- Zn3InGaO6 in R3m: LDA mean electron effective mass 0.11 m_e; vs expt.: Zn3InGaO6 (R-3m): electron mass 0.2 m_e (Seebeck coefficient against carrier density)